Calculations on Mg$_{5}$Te$_{4}$S (I$\bar{4}$m2, #119) with HSEsol yield a calculated least direct gap of 2.99 eV, a calculated band gap with spin-orbit coupling of 2.70 eV, a density of 3.61 g/cm³ and an energy above competing phases of 39 meV/atom.

Calculations on ZrCuSiAs-type LaMnAsO (P4/nmm) with HSE06 yield a calculated least direct gap of 1.77 eV. Measurements on it find a band gap of 1.07 eV (tetragonal, ceramic, DC resistivity).

With HSE06, we obtain for BeAl$_{2}$SiN$_{4}$ (Pc, #7) a calculated least direct gap of 6.55 eV, a density of 3.28 g/cm³ and an energy above competing phases of 19 meV/atom.

Calculations on chalcopyrite silver indium sulfide with r2SCANh yield a calculated least direct gap of 1.47 eV, a calculated band gap with spin-orbit coupling of 1.46 eV, a density of 4.85 g/cm³ and an energy above competing phases of -40 meV/atom. When it is measured, the band gap is 1.9 eV (chalcopyrite) and the density is 4.97 g/cm³ (chalcopyrite).

Calculations on Ba$_{2}$Hf$_{3}$O$_{8}$ (C2/m, #12) with PBE0 yield a calculated least direct gap of 6.51 eV, a density of 7.30 g/cm³ and an energy above competing phases of 77 meV/atom.

With r2SCAN+U+rVV10, we obtain for iron oxychloride (Pmmn, #59) a calculated least direct gap of 2.16 eV.

With r2SCAN+rVV10, we obtain for rock-salt PbSe (Fm-3m) a calculated least direct gap of 0.56 eV. In experiments on it, the smallest direct gap is 0.29 eV (rocksalt, 300 K, direct).

With HSE06, we obtain for Bi$_{3}$ScS$_{6}$ (R$\bar{3}$, #148) a calculated least direct gap of 2.64 eV, a density of 5.42 g/cm³ and an energy above competing phases of 44 meV/atom.